First-principles data

When a neutral vacancy on the Ga sublattice (V_Ga) in CsGaSe2 (C2/c) (relative to the pure elements, supercell of 32 atoms) is calculated with hybrid DFT (HSE06) (remark: doubtful: it includes the strain energy of another functional's geometry), the formation energy E_f is 3.99 eV.
We ran HSE06+D3 on WMo3Se4Te4 (Cm) and found that its calculated smallest direct gap is 1.638 eV.
We ran optPBE-vdW on a (001) film of MoPt6Ni5 (about 11 Å thick ({110} on the underlying tetragonal axes), with Co for the outermost Ni) and found that its DOS near E_F (about ±0.2 eV) is 1.198 states/eV per atom, its spin polarization near the Fermi level is -45.87 % and its maximum site-projected spin moment is 1.829 μ_B.
We ran HISS+SOC on an atomically thin sheet of La2PbI2 (P-3m1) (3 monolayers) (remark: doubtful: the gap is so narrow that the bands may be inverted) and found that its average electron effective mass is 0.25 mₑ.
When a neutral As vacancy in Al4P2AsSb (Amm2) (32-atom cell) is calculated with HLE17, the net μ_spin per cell is 1 μ_B and the maximum site-projected spin moment is 0.089 μ_B.
We ran DFT (r2SCAN) on the (110) face of CaNbRh2 (P4/mmm) (4.4 Å thick layer) and found that its surface energy per unit area is 1.32 J m-2.
When a Ti substitutional on Hf (Ti_Hf) in Hf2Zr7 (P-62m) (substituted fraction x = 1/6) is calculated with hybrid DFT (HSE06), the DOS near E_F (about ±0.4 eV) is 0.812 states/eV per atom.
When the (100) face of TaCo3 (I4/mmm) (9.0 Å thick layer) is calculated with SevenNet-0 (machine-learned potential), the surface energy per unit area is 2.21 J m-2.
When a (010) thin film of barium magnesium fluoride (about 7 Å thick, with chlorine in place of the outermost fluorine) is calculated with DFT (PBEsol), the electron affinity χ is 3.06 eV.
When Y2Pt2In3 (C2/m) is calculated with HISS+SOC, the calculated VBM–CBM gap is 0.00 eV.
When the (11-20) face of CuZnTe2 (P3m1) (8.3 Å thick layer) is calculated with r2SCAN+rVV10, the DOS near E_F (about ±0.2 eV) is 0.472 states/eV per atom.
We ran r2SCAN+D3(BJ)-ATM on a Ge substitutional on Zn (Ge_Zn) in ilmenite-type zinc metastannate (substituted fraction x = 1/8) and found that its calculated widest band gap in the vicinity of the Fermi level is 1.337 eV and its calculated gap between the highest occupied and lowest unoccupied levels is 1.140 eV. Experimentally, undoped ZnSnO3 (R-3) has a band gap of 3.7 eV (powder, optical absorption).